Calculated properties

ScHf2NbC4 (P2/m); r2SCAN; computed band gap including spin-orbit coupling 0.00 eV
HfNi4Ga (F-43m); r2SCAN; computed band gap including spin-orbit coupling 0.00 eV
trigonal rubidium gold oxide (Rb9Au3O2) (P-3m1, trigonal); HSE06; computed band gap including spin-orbit coupling 0.00 eV
cubic manganese tantalum silicide (Mn2TaSi) (Fm-3m, cubic); r2SCAN; computed band gap including spin-orbit coupling 0.00 eV
tetragonal YAu4 intermetallic (I4/m, tetragonal); r2SCAN; computed band gap including spin-orbit coupling 0.00 eV
trigonal Ba3CdTe2O9 (P-3m1, trigonal); HSE06; computed band gap including spin-orbit coupling 0.00 eV
monoclinic ZnIn6Sn intermetallic (C2/m, monoclinic); r2SCAN; computed band gap including spin-orbit coupling 0.00 eV
cubic thallium lead uranium oxide (Tl4PbU3O12) (Im-3m, cubic); HSE06; computed band gap including spin-orbit coupling 2.88 eV
monoclinic Y4GeTe2S (P2/m, monoclinic); HSE06; computed band gap including spin-orbit coupling 0.00 eV
orthorhombic bismuth rhodium oxide (BiRh2O5) (Pnma, orthorhombic); HSE06; computed band gap including spin-orbit coupling 0.00 eV
Nb2PdPt9 (P4/mmm); r2SCAN; computed band gap including spin-orbit coupling 0.00 eV
tetragonal scandium magnesium tin carbide (Sc2MgSnC) (P4/mmm, tetragonal); r2SCAN; computed band gap including spin-orbit coupling 0.00 eV
rock-salt LuBi (Fm-3m, cubic); HSE06; computed band gap including spin-orbit coupling 0.00 eV; vs measured: band gap 0 eV (metallic, no gap)
tetragonal HfTaAu intermetallic (P4/nmm, tetragonal); r2SCAN; computed band gap including spin-orbit coupling 0.00 eV
tetragonal calcium palladium tin silicide (Ca2Pd4SnSi3) (P-4m2, tetragonal); r2SCAN; computed band gap including spin-orbit coupling 0.00 eV
hexagonal Sc3Rh2PtGa3 intermetallic (P-62m, hexagonal); r2SCAN; computed band gap including spin-orbit coupling 0.00 eV
hexagonal hafnium telluride (HfTe) (P-6m2, hexagonal); HSE06; computed band gap including spin-orbit coupling 0.00 eV
AgPt(PO4)2 (P-1); r2SCAN; computed band gap including spin-orbit coupling 0.00 eV
tetragonal Cs4InSbBr12 (P4/mmm, tetragonal); HSE06; computed band gap including spin-orbit coupling 0.93 eV
monoclinic Na3LiSb2Se6 (C2/m, monoclinic); HSE06; computed band gap including spin-orbit coupling 0.00 eV
HfTi3Al2 (P-3m1); r2SCAN; computed band gap including spin-orbit coupling 0.00 eV
tetragonal RhAuZn2 intermetallic (P4/mmm, tetragonal); r2SCAN; computed band gap including spin-orbit coupling 0.00 eV
cubic dysprosium antimonide (DySb) (Pm-3m, cubic); r2SCAN+rVV10 (remark: 4f levels left out); computed band gap including spin-orbit coupling 0.00 eV
orthorhombic Zr2PtZn intermetallic (Amm2, orthorhombic); r2SCAN; computed band gap including spin-orbit coupling 0.00 eV